DFT results

Within PET-OMAD-S (machine-learned potential), BaAg2PtSi (I4mm) is found to have a volume of 21.2 Å³/atom.

PbMg3TeSSe2 (Cm) was studied in PBEsol+D3(BJ), where its volume equals 27.0 Å³/atom.

Within r²SCAN, Cd2Hg2Zn3Te7 (R3m) is found to have a volume of 32.4 Å³/atom.

Within r²SCAN, Ba6SrCa2Zn3 (Cmm2) is found to have a volume of 44.3 Å³/atom.

Measurements on unstrained PtTe2 (P-3m1) find a volume of 24.43 Å³/atom (diffraction). Within PET-OMat-S (machine-learned potential), 1T-PtTe2 (uniaxially strained by -0.5% along [11-20]) is found to have a volume of 26.0 Å³/atom.

Within r²SCAN, Rb3KCu4O4 (Imm2) is found to have a volume of 23.0 Å³/atom.

PbAg2Se2 (P-3m1) was studied in r²SCAN, where its volume equals 24.6 Å³/atom.

In experiments on InSb (F-43m), the volume is 33.85 Å³/atom (diffraction). InSb (P42/mnm) was studied in DFT-LDA, where its volume equals 35.1 Å³/atom.

Measurements on PbI2 (R-3m) find a volume of 41.84 Å³/atom (diffraction). Within r²SCAN+rVV10, 6R-PbI2 (R-3m) is found to have a volume of 42.8 Å³/atom.

Within rev-vdW-DF2, AlBN2 (Pc) is found to have a volume of 9.1 Å³/atom.

Within r²SCAN+SOC, Y2HfTi3Ir4 (C222) (uniaxially strained by +1.6% along [100]) is found to have a volume of 19.9 Å³/atom.

Within SOGGA, Al5P3O3 (Pmm2) is found to have a volume of 17.7 Å³/atom.

Within GGA-PBEsol, CaLaNb2O6 (R32) is found to have a volume of 12.6 Å³/atom.

CsKS (P4/nmm) was studied in GGA-PBEsol, where its volume equals 34.3 Å³/atom.

ordered Ga0.25Al0.75Sb (R3m) was studied in GGA-PBEsol, where its volume equals 29.0 Å³/atom.

Within optB88-vdW, ordered MgS0.5Se0.5 (R-3m) (+1% (0001) biaxial strain) is found to have a volume of 19.9 Å³/atom.